Simulation summary

* orthorhombic Pd2Ga in Pnma: r2SCAN net magnetization 0.00 μB per atom
* Hf2Ir in I4/mcm, (211) surface: r2SCAN work function 4.14 eV
* LaRh2B2C in I4/mmm, (112) surface: r2SCAN work function 3.89 eV
* orthorhombic NaVO2(OH)2 in Fdd2: r2SCAN energy gain on self-trapping of an excess electron 1.35 eV, electron polaron level below the CBM 3.60 eV, energy level below the CBM of an electron self-trapped on V 3.60 eV
* tetragonal NiCuH in P4/mmm: r²SCAN+rVV10 net magnetization 0.00 μB per atom
* Tl3PaS4 in I-43m, (110) surface: HSE06, with the vacuum from r²SCAN+rVV10 ionization potential from the HSE06 hybrid functional 5.46 eV, electron affinity (EA) from the HSE06 hybrid functional 3.88 eV
* GaAs co-doped with 10^17 cm⁻³ Mg and 10^15 cm⁻³ O and grown at 400 °C with an anion share of 0: VASP (PBEsol) (remark: an upper limit) log10 of the compensating charge density in cm⁻³ 12, log10 of the solid solubility limit in atoms/cm³ 10.00
* hexagonal Pt5Sn in P63/mcm: r2SCAN V/N 16.0 Å³ per atom
* Cd recoil in AlAs under +0.5% strain: PBEsol with the dimer method barrier height for the return path 0.253 eV
* trigonal InGaSe3 in P-3m1: optB86b-vdW net magnetization 0.00 μB per atom
* KI in Cmcm: r²SCAN+rVV10 V/N 40.3 Å³ per atom; vs experiment: KI (Fm-3m): volume = 43.78 Å³/atom (diffraction)
* CuMgO2 in C2/m: r2SCAN net magnetization 0.00 μB per atom
* C15 LaRh2 in Fd-3m, (111) surface: PBE work function 2.75 eV
* BaSc2Ga2 in I4/mmm, (001) surface, another cut: PBE surface energy σ 0.76 J/m2
* L12 NaPb3: r²SCAN+rVV10 enthalpy of formation -0.15 eV/atom
* hexagonal Gd2Fe2I in P-6m2: r2SCAN (remark: the magnetic order is undecided) largest local moment 7.40 Bohr magnetons, saturation magnetisation μ_0M_s 1.06 T, magnitude of the spin polarisation of the Fermi-level density of states 53 %, E(lowest non-FM order) − E(FM) -130 meV per magnetic atom
* Tl knocked out of GaAs at +2% strain: PBEsol Born-Oppenheimer dynamics with relativistic knock-on kinematics minimum electron energy for atomic displacement 477 keV
* GdBrCl in P63mc: r²SCAN+rVV10 computed minimum direct band gap 0.88 eV
* TiN: the TiN(001) surface with 1 N, 1 Si and 1 Ti added, structure 87b482: our DFT code (PBEsol) ΔE vs. initial structure 0.70 eV
* LiCuTa2S4 in R-3m: r2SCAN volumetric mass density 6.96 g/cm³, cohesion energy 5.31 eV/atom
* tetragonal WSi2 in I4/mmm: r2SCAN V/N 13.4 Å³ per atom; vs experiment: volume = 13.48 Å³/atom (diffraction)
* rhombohedral Ba2LaN2 in R-3m: rev-vdW-DF2 volumetric mass density 5.47 g/cm³, DOS at the Fermi level 0.46 per eV per atom
* trigonal BaSn2H(11-21) in P3m1: r²SCAN+rVV10 surface energy σ 0.46 J/m2
* trigonal Li2CaO2 in P-3m1: r2SCAN volumetric mass density 2.75 g/cm³, signed distance to the hull of all other phases (positive above) 12 meV per atom, cohesion energy 4.65 eV/atom
* tetragonal KAlSe2 in I-42d: DD-RSH-CAM with spin-orbit coupling computed minimum direct energy gap less the fundamental gap with the dielectric-dependent range-separated hybrid DD-RSH-CAM 0.00 eV
* AlTeI in Pmmn: rev-vdW-DF2 volumetric mass density 4.39 g/cm³, signed distance to the hull of all other phases (positive above) 130 meV per atom
* monoclinic Li2HfO3 in C2/c: HSE06 computed band gap Eg 6.02 eV
* BaAuP in Cmcm, (100) surface: r²SCAN+rVV10 surface energy σ 0.58 J/m2
* rhombohedral BaSrPt in R3m: r2SCAN V/N 42.2 Å³ per atom
* rhombohedral Ta2AsSe2 in R3m: r²SCAN+D4 computed band gap Eg 0.00 eV
* Si(001) slab with an extra 3 Cl, 1 P and 1 Si (config. 082105): r2SCAN ΔE vs. initial structure -1.89 eV
* cubic NiGe2 in Fm-3m: r²SCAN+rVV10 computed band gap Eg 0.00 eV